{"formula": "tetragonal KAuH3", "sg": "I4/mmm, tetragonal", "case": "point defect Ca(K), substituted fraction x = 1/8", "xc": "GGA-PBEsol", "computed width of the largest electronic gap close to E_F [eV]": 0.525, "computed energy of the lowest unoccupied state relative to the highest occupied state [eV]": 0.000}
{"formula": "monoclinic iridium pernitride", "sg": "P2_1/c, monoclinic", "xc": "HSE", "computed width of the largest electronic gap close to E_F [eV]": 1.113, "computed energy of the lowest unoccupied state relative to the highest occupied state [eV]": 1.113}
{"formula": "orthorhombic K2ZnO2", "sg": "Ibam, orthorhombic", "case": "point defect Ba(K), substituted fraction x = 1/12", "xc": "HSE", "computed width of the largest electronic gap close to E_F [eV]": 3.181, "computed energy of the lowest unoccupied state relative to the highest occupied state [eV]": 0.000}
{"formula": "tetragonal MgCd2HgTe4", "sg": "I-4, tetragonal", "xc": "HSE", "computed width of the largest electronic gap close to E_F [eV]": 1.500, "computed energy of the lowest unoccupied state relative to the highest occupied state [eV]": 1.500}
{"formula": "zinc-blende aluminum arsenide", "case": "point defect P(Al), substituted fraction x = 1/27", "xc": "HLE17", "remark": "doubtful", "computed width of the largest electronic gap close to E_F [eV]": 0.745, "measured": "undoped AlAs (cubic, F-43m): band gap 2.16 eV (indirect)"}
{"formula": "AlNbO4", "sg": "F-43m", "xc": "HSE", "computed width of the largest electronic gap close to E_F [eV]": 6.588, "computed energy of the lowest unoccupied state relative to the highest occupied state [eV]": 6.588}
{"formula": "Bi2Al4O9", "sg": "Pbam", "case": "Ru substituting for Bi, 1 in 4", "xc": "HSE", "computed width of the largest electronic gap close to E_F [eV]": 2.240, "computed energy of the lowest unoccupied state relative to the highest occupied state [eV]": 2.240, "cell spin magnetic moment [μ_B]": 1, "largest single-site spin moment (m_max) [μ_B]": 0.644}
{"formula": "trigonal manganese antimonate", "sg": "P-31m, trigonal", "case": "point defect Bi(Sb), 16.7% Bi doping", "xc": "GGA-PBEsol", "remark": "doubtful", "computed width of the largest electronic gap close to E_F [eV]": 0.552, "measured": "MnSb2O6 (P321): band gap 1.78 eV (nanostructure, photoacoustic spectroscopy)"}
{"formula": "double perovskite Cs2NaSbCl6", "sg": "Fm-3m, cubic", "case": "point defect V(Sb)^{0}, 40-site supercell", "xc": "HSE", "remark": "doubtful: two programs disagree under PBEsol", "computed width of the largest electronic gap close to E_F [eV]": 2.869, "cell spin magnetic moment [μ_B]": 1}
{"formula": "tetragonal CuBS2", "sg": "I-42d, tetragonal", "case": "point defect O(S), substituted fraction x = 1/16", "xc": "r²SCAN", "computed width of the largest electronic gap close to E_F [eV]": 1.967, "computed energy of the lowest unoccupied state relative to the highest occupied state [eV]": 1.967, "measured": "undoped CuBS2 (I-42d): band gap 3.61 eV (powder, UV-Vis diffuse reflectance)"}
{"formula": "Ca3Ga3Si2TaO14", "sg": "P321", "xc": "r2SCAN+D3(BJ)", "computed width of the largest electronic gap close to E_F [eV]": 4.799, "computed energy of the lowest unoccupied state relative to the highest occupied state [eV]": 4.799}
{"formula": "Rb2Sb2SSe3", "sg": "P1", "case": "Bi substituting for Se (site 2 of 3), 1 in 12", "xc": "r2SCAN0", "remark": "doubtful: the k-mesh, or the interpolation on it, may be too coarse", "computed width of the largest electronic gap close to E_F [eV]": 1.597, "computed energy of the lowest unoccupied state relative to the highest occupied state [eV]": 1.597}
{"formula": "CuGaCr4S8", "sg": "F-43m", "xc": "r²SCAN", "remark": "not the ground state", "computed width of the largest electronic gap close to E_F [eV]": 0.220, "computed energy of the lowest unoccupied state relative to the highest occupied state [eV]": 0.220}
{"formula": "Na2BeGeSe4", "sg": "I-4", "case": "Bi substituting for Ge, 1 in 4", "xc": "HSE", "computed width of the largest electronic gap close to E_F [eV]": 1.241, "computed energy of the lowest unoccupied state relative to the highest occupied state [eV]": 0.539, "cell spin magnetic moment [μ_B]": 1, "largest single-site spin moment (m_max) [μ_B]": 0.128}
{"formula": "Ca9Sn3O2", "sg": "P-3m1", "xc": "CAM-B3LYP+SOC", "computed width of the largest electronic gap close to E_F [eV]": 2.782, "computed energy of the lowest unoccupied state relative to the highest occupied state [eV]": 2.782}
{"formula": "orthorhombic Ga3AlNP3", "sg": "Pmm2, orthorhombic", "case": "point defect In(Ga) (site 3 of 3), substituted fraction x = 1/12", "xc": "HSE", "computed width of the largest electronic gap close to E_F [eV]": 1.537, "computed energy of the lowest unoccupied state relative to the highest occupied state [eV]": 1.537}
{"formula": "silicon ditelluride", "case": "2D slab", "xc": "HSE", "computed width of the largest electronic gap close to E_F [eV]": 2.292, "computed energy of the lowest unoccupied state relative to the highest occupied state [eV]": 2.292}
{"formula": "orthorhombic magnesium sesquicarbide", "sg": "Pnnm, orthorhombic", "case": "point defect O(C) (5-fold site), 16.7% O doping", "xc": "DFT-LDA", "computed width of the largest electronic gap close to E_F [eV]": 0.866, "computed energy of the lowest unoccupied state relative to the highest occupied state [eV]": 0.866}
{"formula": "cubic calcium fluoride", "sg": "Fm-3m, cubic", "case": "point defect Bi(Ca), substituted fraction x = 1/16", "xc": "HSE", "remark": "doubtful: the run may have ended in a false, metastable or unconverged electronic or spin state", "computed width of the largest electronic gap close to E_F [eV]": 6.468, "computed energy of the lowest unoccupied state relative to the highest occupied state [eV]": 0.514, "measured": "undoped CaF2 (Fm-3m): band gap 11.8 eV (indirect)"}
{"formula": "Ga4Al3P7", "sg": "I-4m2", "xc": "DFT-LDA", "computed width of the largest electronic gap close to E_F [eV]": 1.477, "computed energy of the lowest unoccupied state relative to the highest occupied state [eV]": 1.477}
{"formula": "monoclinic Ca2VMnO7", "sg": "Cm, monoclinic", "case": "point defect Vac(O)^{0} (site 5 of 5), 33-site supercell", "xc": "OFR2", "computed width of the largest electronic gap close to E_F [eV]": 0.760, "computed energy of the lowest unoccupied state relative to the highest occupied state [eV]": 0.760}
{"formula": "monoclinic Sr2SiS4", "sg": "P2_1/m, monoclinic", "case": "point defect Bi(S) (site 2 of 3), substituted fraction x = 1/16", "xc": "DFT-LDA", "computed width of the largest electronic gap close to E_F [eV]": 1.381, "computed energy of the lowest unoccupied state relative to the highest occupied state [eV]": 0.236, "measured": "Sr2SiS4 (P21/m): optical gap 4.35 eV (roughly, the onset of absorption, at an unstated temperature, by diffuse reflectance, on a powder)"}
{"formula": "rhombohedral Sc2GaAl2N5", "sg": "R-3m, rhombohedral", "case": "point defect C(N) (next to 3 Ga and 3 Sc), 5% C doping", "xc": "DFT-LDA", "computed width of the largest electronic gap close to E_F [eV]": 0.922, "computed energy of the lowest unoccupied state relative to the highest occupied state [eV]": 0.000}
{"formula": "rhombohedral barium hexafluoroplumbate", "sg": "R-3m, rhombohedral", "case": "point defect H(i)^{0}, 24-site supercell", "xc": "PBEsol+D3(BJ)", "computed width of the largest electronic gap close to E_F [eV]": 2.839, "computed energy of the lowest unoccupied state relative to the highest occupied state [eV]": 0.203}
{"formula": "CdHg3Zn2S6", "sg": "Cm", "case": "neutral Cd-on-Zn antisite (site 1 of 2), 36-atom cell", "xc": "r²SCAN", "computed width of the largest electronic gap close to E_F [eV]": 0.738, "computed energy of the lowest unoccupied state relative to the highest occupied state [eV]": 0.738}
{"formula": "monoclinic CuAlSTe", "sg": "Cc, monoclinic", "case": "point defect Bi(Te), substituted fraction x = 1/8", "xc": "LDA+U", "remark": "doubtful: the moment doesn't fit the electron count, so bands are partly filled on this k-mesh", "computed width of the largest electronic gap close to E_F [eV]": 1.158, "computed energy of the lowest unoccupied state relative to the highest occupied state [eV]": 0.025}
{"formula": "InGaAsSb", "sg": "P2221", "case": "Bi substituting for Sb, 1 in 8", "xc": "HISS", "computed width of the largest electronic gap close to E_F [eV]": 0.295, "computed energy of the lowest unoccupied state relative to the highest occupied state [eV]": 0.295}
{"formula": "Zn8S5SeTe2", "sg": "P3m1", "xc": "r²SCAN", "computed width of the largest electronic gap close to E_F [eV]": 0.739, "computed energy of the lowest unoccupied state relative to the highest occupied state [eV]": 0.739}
{"formula": "rhombohedral Cd4Zn3SeTe6", "sg": "R3m, rhombohedral", "case": "point defect V(Cd)^{0} (site 1 of 4), 42-site supercell", "xc": "HSE", "remark": "doubtful: the run may have ended in a false, metastable or unconverged electronic or spin state", "computed width of the largest electronic gap close to E_F [eV]": 0.871, "computed energy of the lowest unoccupied state relative to the highest occupied state [eV]": 0.000}
{"formula": "rhombohedral In4Ga2AlAs7", "sg": "R3m, rhombohedral", "xc": "HISS", "computed width of the largest electronic gap close to E_F [eV]": 0.827, "computed energy of the lowest unoccupied state relative to the highest occupied state [eV]": 0.827}
{"formula": "Ga3SeS2", "case": "point defect Pb(Ga) (site 4 of 6) in a sheet, substituted fraction x = 1/18", "xc": "HSE", "computed width of the largest electronic gap close to E_F [eV]": 1.676, "computed energy of the lowest unoccupied state relative to the highest occupied state [eV]": 0.000}
{"formula": "tetragonal MgCdSi2P4", "sg": "I-4, tetragonal", "xc": "HSE", "computed width of the largest electronic gap close to E_F [eV]": 2.129, "computed energy of the lowest unoccupied state relative to the highest occupied state [eV]": 2.129}